First-principles data

[r2SCAN, at 300 K with vibrations] sodium nitride Na₃N (Pnma): volume at 300 K with vibrations by r2SCAN = 18.54 Å³ per atom [measured: Na3N (Pm-3m): volume 26.37 Å³/atom (293 K, diffraction)]
[r2SCAN, at 300 K with vibrations] zinc scandium gallium sulfide ZnScGaS₄ (I4̄): volume at 300 K with vibrations by r2SCAN = 22.91 Å³ per atom
[r2SCAN, at 300 K with vibrations] scandium iridium silicide ScIr₃Si₇ (R3̄c): volume at 300 K with vibrations by r2SCAN = 14.89 Å³ per atom [measured: volume 14.70 Å³/atom (diffraction)]
[r2SCAN, at 300 K with vibrations] calcium oxide CaO₂ (C2/c): volume at 300 K with vibrations by r2SCAN = 12.51 Å³ per atom
[r2SCAN, at 300 K with vibrations] Hf8Ti3Ta5Al12 (Cmm2): volume at 300 K with vibrations by r2SCAN = 17.79 Å³ per atom
[r2SCAN, at 300 K with vibrations] ZrFe₅ intermetallic (F4̄3m): volume at 300 K with vibrations by r2SCAN = 13.68 Å³ per atom
[r2SCAN, at 300 K with vibrations] cesium mercury cadmium fluoride Cs₂HgCdF₆ (Fm3̄m): volume at 300 K with vibrations by r2SCAN = 18.87 Å³ per atom
[r2SCAN, at 300 K with vibrations] lithium titanium nitride LiTi₂N₃ (Cmcm): volume at 300 K with vibrations by r2SCAN = 11.28 Å³ per atom
[r2SCAN, at 300 K with vibrations] wurtzite BeTe (P6₃mc): volume at 300 K with vibrations by r2SCAN = 22.93 Å³ per atom
[r2SCAN, at 300 K with vibrations] ScHfCo4 (F-43m): volume at 300 K with vibrations by r2SCAN = 13.74 Å³ per atom
[r2SCAN, at 300 K with vibrations] silver zinc silicide Ag₆Zn₂Si (Imm2): volume at 300 K with vibrations by r2SCAN = 16.53 Å³ per atom
[r2SCAN, at 300 K with vibrations] LiTb₄Ga₆Al₆ intermetallic (Im3̄m): volume at 300 K with vibrations by r2SCAN = 19.15 Å³ per atom
[r2SCAN, at 300 K with vibrations] MgCo2O4 (R3m): volume at 300 K with vibrations by r2SCAN = 9.67 Å³ per atom
[r2SCAN, at 300 K with vibrations] lanthanum niobium oxide LaNbO₄ (P2₁/c): volume at 300 K with vibrations by r2SCAN = 13.89 Å³ per atom [measured: LaNbO4 (C2/c): volume 13.95 Å³/atom (diffraction)]
[r2SCAN, at 300 K with vibrations] europium palladium selenide EuPd₃Se₄ (Pm3̄n): volume at 300 K with vibrations by r2SCAN = 21.94 Å³ per atom
[r2SCAN+rVV10, at 300 K with vibrations] ordered K₁.₅Na₁.₅Bi (P3̄m1): volume at 300 K with vibrations by r2SCAN = 37.60 Å³ per atom
[r2SCAN, at 300 K with vibrations] Al4B6O15 (R3): volume at 300 K with vibrations by r2SCAN = 9.90 Å³ per atom
[r2SCAN, at 300 K with vibrations] RuRh3Be16Al4 (P3m1): volume at 300 K with vibrations by r2SCAN = 9.59 Å³ per atom
[r2SCAN, at 300 K with vibrations] sodium lithium iron fluoride Na₃Li₃Fe₂F₁₂ (Ia3̄d): volume at 300 K with vibrations by r2SCAN = 12.03 Å³ per atom [measured: volume 11.88 Å³/atom (diffraction)]
[r2SCAN, at 300 K with vibrations] nickel phosphide NiP (Fm3̄m): volume at 300 K with vibrations by r2SCAN = 16.02 Å³ per atom [measured: NiP (Pbca): volume 12.72 Å³/atom (diffraction)]
[r2SCAN, at 300 K with vibrations] yttrium cobalt boride YCoB₄ (Pbam): volume at 300 K with vibrations by r2SCAN = 9.62 Å³ per atom
[r2SCAN, at 300 K with vibrations] V2CrMnSi (R3m): volume at 300 K with vibrations by r2SCAN = 12.51 Å³ per atom
[r2SCAN, at 300 K with vibrations] As₂MgSi (Pna2₁): volume at 300 K with vibrations by r2SCAN = 23.67 Å³ per atom
[r2SCAN, at 300 K with vibrations] YNbN2 (R3m): volume at 300 K with vibrations by r2SCAN = 12.45 Å³ per atom